First-principles data

[r2SCAN] Mg2CdZnO4 in R-3m: atomic volume = 10 Å3/atom
[r2SCAN] BaCrF6 in R-3m, -1% biaxial strain parallel to (0001): atomic volume = 14 Å3/atom [experiment: unstrained BaCrF6 (R-3m): volume 13.83 Å³/atom (diffraction)]
[HSE06] Zr6PtZn in Pm-3: atomic volume = 20 Å3/atom
[r2SCAN] PtSiP2 in P-4m2: atomic volume = 18 Å3/atom